Calculated properties

1. delafossite AlCuO2 (space group No. 166), uniaxial [0001] strain of -2%: PET-OMat-S (machine-learned potential) mean κ_lat (T = 300 K) 45.56 W/(m·K), phonon thermal conductivity κph in the plane normal to c at 300 K 39.96 W/(m·K), κL,c(300 K) 56.76 W/(m·K), κl,avg (300 K, no isotope scattering) 46.20 W/(m·K) [expt.: unstrained AlCuO2 (delafossite, R-3m): thermal conductivity = 3.5 W/(m K) (298 K, bulk material), thermal conductivity = 3.5 W/(m K) (298 K)]
2. trigonal MgO3Zn2 (space group No. 156): r2SCAN mean κ_lat (T = 300 K) 36.97 W/(m·K), phonon thermal conductivity κph in the plane normal to c at 300 K 40.70 W/(m·K), κL,c(300 K) 29.51 W/(m·K), κl,avg (300 K, no isotope scattering) 39.95 W/(m·K)
3. AlBN2 (space group P3m1), -1% biaxial strain in the (0001) plane: PET-MAD-S 1.6 (machine-learned potential) mean κ_lat (T = 300 K) 41.13 W/(m·K), phonon thermal conductivity κph in the plane normal to c at 300 K 36.98 W/(m·K), κL,c(300 K) 49.41 W/(m·K), κl,avg (300 K, no isotope scattering) 41.63 W/(m·K)
4. chalcopyrite AlAs2Ga (space group No. 122): PET-MAD-S 1.6 (machine-learned potential) mean κ_lat (T = 300 K) 37.34 W/(m·K), phonon thermal conductivity κph in the plane normal to c at 300 K 37.73 W/(m·K), κL,c(300 K) 36.58 W/(m·K), κl,avg (300 K, no isotope scattering) 37.87 W/(m·K) [expt.: Al0.5Ga0.5As (alloy, F-43m): thermal conductivity = 11 W/(m K) (alloy)]
5. Nb3VFe4Sb4 (space group P-43m): PBEsol mean κ_lat (T = 300 K) 17.61 W/(m·K), κl,avg (300 K, no isotope scattering) 17.72 W/(m·K)
6. Hf2SiS6 (space group P-31m): PET-MAD-S 1.6+D3(BJ) (machine-learned potential) mean κ_lat (T = 300 K) 4.375 W/(m·K), phonon thermal conductivity κph in the plane normal to c at 300 K 5.864 W/(m·K), κL,c(300 K) 1.397 W/(m·K), κl,avg (300 K, no isotope scattering) 4.387 W/(m·K)
7. trigonal AlInN4Sc2 (space group No. 156), under an applied pressure of 8 GPa: PET-OMAD-S (machine-learned potential) mean κ_lat (T = 300 K) 23.82 W/(m·K), phonon thermal conductivity κph in the plane normal to c at 300 K 20.85 W/(m·K), κL,c(300 K) 29.76 W/(m·K), κl,avg (300 K, no isotope scattering) 23.85 W/(m·K)
8. rhombohedral BeTe2Zn (space group No. 160): r2SCAN mean κ_lat (T = 300 K) 20.61 W/(m·K), phonon thermal conductivity κph in the plane normal to c at 300 K 21.61 W/(m·K), κL,c(300 K) 18.59 W/(m·K), κl,avg (300 K, no isotope scattering) 22.36 W/(m·K)
9. tetragonal CuInSe4Sn (space group No. 82): PBEsol (remark: doubtful: two programs disagree under PBEsol) mean κ_lat (T = 300 K) 3.300 W/(m·K), phonon thermal conductivity κph in the plane normal to c at 300 K 2.849 W/(m·K), κl,avg (300 K, no isotope scattering) 3.347 W/(m·K)
10. trigonal BeS (space group No. 164): PET-MAD-S 1.6+D3(BJ) (machine-learned potential) mean κ_lat (T = 300 K) 58.30 W/(m·K), phonon thermal conductivity κph in the plane normal to c at 300 K 86.23 W/(m·K), κL,c(300 K) 2.435 W/(m·K), κl,avg (300 K, no isotope scattering) 59.84 W/(m·K)
11. tetragonal O4SrW: PET-MAD-S 1.6 (machine-learned potential) mean κ_lat (T = 300 K) 3.042 W/(m·K), phonon thermal conductivity κph in the plane normal to c at 300 K 3.267 W/(m·K), κL,c(300 K) 2.592 W/(m·K), κl,avg (300 K, no isotope scattering) 3.060 W/(m·K) [expt.: thermal conductivity = 3 W/(m K) (single crystal, 298 K), thermal conductivity = 3.133 W/(m K) (in the basal plane, 303.15 K, laser flash diffusivity with DSC specific heat), thermal conductivity = 2.948 W/(m K) (scheelite, along c)]
12. rhombohedral KPt2Se3 (space group No. 166): PET-OMat-S (machine-learned potential) mean κ_lat (T = 300 K) 2.087 W/(m·K), phonon thermal conductivity κph in the plane normal to c at 300 K 2.875 W/(m·K), κL,c(300 K) 0.512 W/(m·K), κl,avg (300 K, no isotope scattering) 2.137 W/(m·K)
13. zircon-type LuO4V (space group No. 141): PET-MAD-S 1.6+D3(BJ) (machine-learned potential) mean κ_lat (T = 300 K) 6.744 W/(m·K), phonon thermal conductivity κph in the plane normal to c at 300 K 6.011 W/(m·K), κL,c(300 K) 8.210 W/(m·K), κl,avg (300 K, no isotope scattering) 6.750 W/(m·K) [expt.: thermal conductivity = 7.96 W/(m K) (zircon type, along a), thermal conductivity = 7.5 W/(m K) (single crystal, along a, undoped, approximate literature average), thermal conductivity = 9.77 W/(m K) (zircon type, along c)]
14. h-BN-type MgO: PET-OMat-S (machine-learned potential) mean κ_lat (T = 300 K) 68.81 W/(m·K), phonon thermal conductivity κph in the plane normal to c at 300 K 49.43 W/(m·K), κL,c(300 K) 107.6 W/(m·K), κl,avg (300 K, no isotope scattering) 73.93 W/(m·K) [expt.: MgO (Fm-3m): thermal conductivity = 38 W/(m K) (ceramic, 298 K); MgO (cubic, Fm-3m): thermal conductivity = 37.7 W/(m K) (311 K), thermal conductivity = 36 W/(m K)]
15. rhombohedral CdO8Sn2Zn3 (space group No. 166): PBEsol (remark: doubtful: two programs disagree under PBEsol) mean κ_lat (T = 300 K) 5.767 W/(m·K), phonon thermal conductivity κph in the plane normal to c at 300 K 5.830 W/(m·K), κL,c(300 K) 5.640 W/(m·K), κl,avg (300 K, no isotope scattering) 5.824 W/(m·K)
16. tetragonal CuN2P (space group No. 122), uniaxial [001] strain of +2.4%: r2SCAN (remark: doubtful: two programs disagree under PBEsol) mean κ_lat (T = 300 K) 15.51 W/(m·K), phonon thermal conductivity κph in the plane normal to c at 300 K 14.48 W/(m·K), κl,avg (300 K, no isotope scattering) 15.57 W/(m·K)